Simulation summary

1. KEuBeF6 (P21/m): r2SCAN meta-GGA electron density of states mass 37 m_e, effective density of conduction states at 300 K 5.6e+21 per cm³, distance to the next conduction band of its spin 3.73 eV, distance to the next valence band of its spin 0.01 eV
2. elpasolite GaKRb₂F₆ (Fm3̄m): r2SCAN meta-GGA field gradient Vzz (Rb) 0.00 ×10²¹ V/m², field gradient Vzz (K) 0.00 ×10²¹ V/m², field gradient Vzz (Ga) 0.00 ×10²¹ V/m², field gradient Vzz (F) 7.43 ×10²¹ V/m², field gradient's asymmetry (F) 0.00
3. K2Ag2TiTe4 (C222): r2SCAN+rVV10 electron density of states mass 0.91 m_e, effective density of conduction states at 300 K 2.2e+19 per cm³, distance to the next conduction band 0.30 eV, hole mass 0.65 m_e, hole density of states mass 0.71 m_e, effective density of valence states at 300 K 1.5e+19 per cm³
4. Au₄Cu₁₅Ge (P4/mmm): r2SCAN meta-GGA absorption of a small sphere in water (400 to 700 nm) 25 μm²/μm³, absorption of a small sphere in water (700 to 1350 nm) 2.1 μm²/μm³
5. GaRh₄HfMg₂ (P4/mmm): r2SCAN meta-GGA colour CIELAB (L*) 77, colour CIELAB (a*) 1, colour CIELAB (b*) 2, colour CIELAB (C*) 2
6. GaRu₃Hf₂ (P4/mmm): r2SCAN meta-GGA nearest neighbours (Ru–Ga) 2.67 Å, nearest neighbours (Hf–Ru) 2.75 Å
7. RaCr(AsO4)2 (C2/m): r2SCAN+U nearest neighbours (As–O) 1.66 Å, nearest neighbours (Cr–O) 1.84 Å, nearest neighbours (Ra–O) 2.82 Å
8. Ba2CaCl6 (Immm): r2SCAN+rVV10 mean electron mass 1.30 m_e
9. In₂Pt₂CoSc₅ (P4/mbm): r2SCAN meta-GGA theoretical band gap with spin-orbit coupling 0.00 eV
10. NpTlLiCl₆ (P3̄1c): r2SCAN+U electrons per atom (filled shells, Cl 3p) 5.4, band centre from the valence band top (filled shells, Cl 3p) -1.74 eV
11. AgYPbS₃ (C2/m): r2SCAN meta-GGA volume 23.2 Å³/atom
12. RuInF₆ (C2/m): HSE06 hybrid DFT sizes of the largest moments within atomic spheres (Ru) 0.66 μB
13. PtPdSi₂ (P2₁/m): r2SCAN meta-GGA plasma frequency 4.94 eV, rms Fermi velocity 7.64 ×10⁵ m/s, resistivity times mean free path 16.0 ×10⁻¹⁶ Ω m², lowest plasma frequency 4.32 eV, highest plasma frequency 5.36 eV, resistivity times mean free path along best axis 13.5 ×10⁻¹⁶ Ω m²
14. SnMgP (C2/m): r2SCAN+rVV10 sunlight absorbed by an opaque piece 66 %, daylight through a 10 nm film 50 %, width of hyperbolic range 0.00 eV, mean interband ε2 from 800 to 2500 nm 4.5
15. As (Cmce): r2SCAN+rVV10 theoretical band gap 0.00 eV; vs experiment: band gap 0.29 eV (quoted from a scanning tunnelling study)
16. K2NaSnF8 (P2/m): r2SCAN meta-GGA net moment 0.08 μB/atom